First-principles data

r²SCAN gives MnNi<sub>4</sub>Pt<sub>3</sub> in P4/mmm (remark: not the ground state; doubtful) a bulk modulus of 209 GPa.
HSE03 predicts that C6H7NO3 in P21/m has a theoretical minimum direct band gap of 4.274 eV.
PET-OMAD-S (machine-learned potential) predicts that IrPt2Ge4 in C2/m has a lowest zone-centre optic mode frequency (negative when imaginary) of 74.50 cm^-1.
r²SCAN+rVV10 predicts that ReTi2Se2Te4 in P3m1 has an E<sub>form</sub> of -0.57 eV/atom.
r²SCAN predicts that F<sub>6</sub>NiSb in R-3 (at 1.5 GPa) has a spectral reflectance at 589 nm of 21.94 %, a refractive index at a wavelength of 589 nm of 2.129, an extinction coefficient at 589 nm of 1.058, a refractive index at a wavelength of 193 nm of 1.618 and an extinction coefficient at 193 nm of 0.520.
HSE06+D3(BJ) predicts that C<sub>6</sub>H<sub>12</sub>N<sub>2</sub>S<sub>4</sub> in P-1 has a cell volume per atom of 10.6 Å^3/atom.
GGA-PBEsol predicts that Ba<sub>2</sub>O<sub>6</sub>SZn in R-3m has an electron effective mass m* of 0.35 mₑ.
r²SCAN+D3(BJ) gives SSb in P-3m1 (on the lattice of BiS) a theoretical VBM–CBM gap of 0.00 eV.
GGA-PBEsol predicts that AuSbO2 in R-3m (remark: without LO-TO splitting) has a maximum zone-center phonon frequency (no LO-TO splitting) of 588 cm^-1.
DD-r²SCANH gives K2RuO2F4 in C2/m a theoretical VBM–CBM gap of 5.60 eV.
MACE-MPA-0 (machine-learned potential) gives BiGaNb<sub>2</sub>Rh<sub>2</sub> in I-42d (remark: without LO-TO splitting) a maximum zone-center phonon frequency (no LO-TO splitting) of 216 cm^-1.
r²SCAN+rVV10 predicts that C<sub>5</sub>Cl<sub>3</sub>MnO<sub>5</sub>Sn in P2<sub>1</sub>/c (-1% biaxial strain in the (001) plane) has a cell volume per atom of 18.6 Å^3/atom. Measurements on unstrained C5Cl3MnO5Sn (P21/c) find a volume of 20.69 Å³/atom (diffraction).
r²SCAN gives Au<sub>3</sub>MoPd<sub>4</sub> in I4/mmm a crystal density of 14.50 g/cc, a mean nearest-neighbour distance of 2.769 angstrom, an a-axis length of 3.995 angstrom, a c-axis lattice parameter of 15.96 angstrom and a mean bond length between the Mo site and its 12 nearest neighbours of 2.775 angstrom.
GLLB-SC predicts that cubic trihafnium tetranitride in I-43d (-1.2% uniaxial strain along [111]) has an electron effective mass m* of 0.44 mₑ.
vdW-DF-C09 predicts that C<sub>6</sub>H<sub>9</sub>AlF<sub>3</sub>NO in P2<sub>1</sub>/c has an E<sub>form</sub> of -0.80 eV/atom.
MACE-MPA-0 (machine-learned potential) predicts that Br<sub>5</sub>Cs<sub>2</sub>OTa in I4mm has an E<sub>form</sub> of -1.77 eV/atom.
AM05 gives Ag<sub>3</sub>CoSc<sub>4</sub> in P4/mmm a DOS near E<sub>F</sub> (about ±0.2 eV) of 0.897 states/eV per atom and a highest spin moment of any atom of 0.000 μ_B.
r²SCAN gives As<sub>6</sub>Ga<sub>4</sub>In<sub>3</sub>Sb in Cm (+2% biaxial strain in the (001) plane) a cell volume per atom of 26.7 Å^3/atom.
LAK predicts that 3R-MoSe2 in R3m (+2% uniaxial strain along [0001], other dimensions held) has an electron effective mass m* of 0.60 mₑ. As measured, MoSe2 (P63/mmc) has an electron mass of 0.8 m_e (monolayer).
TASK predicts that BaScTi2O6 in P4/mmm has a DOS near E<sub>F</sub> (about ±0.2 eV) of 0.352 states/eV per atom, a spin polarisation of the electronic states near the Fermi level of 60.71 % and a highest spin moment of any atom of 0.345 μ_B.
TM gives C11b AlCr<sub>2</sub> in I4/mmm (+1% uniaxial strain along [001]) a cell volume per atom of 12.3 Å^3/atom.
TASK predicts that a sheet of WMoO6 (+0.8% biaxial strain in its plane) (remark: doubtful) has an ionization energy of 8.70 eV.
PET-MAD-S 1.6 (machine-learned potential) predicts that cadmium hexafluorozirconate in P-31c (-1.5% biaxial strain in the (0001) plane) has a cell volume per atom of 15.3 Å^3/atom.
r²SCAN gives B<sub>4</sub>LaNb in P6/mmm a bulk modulus of 199 GPa.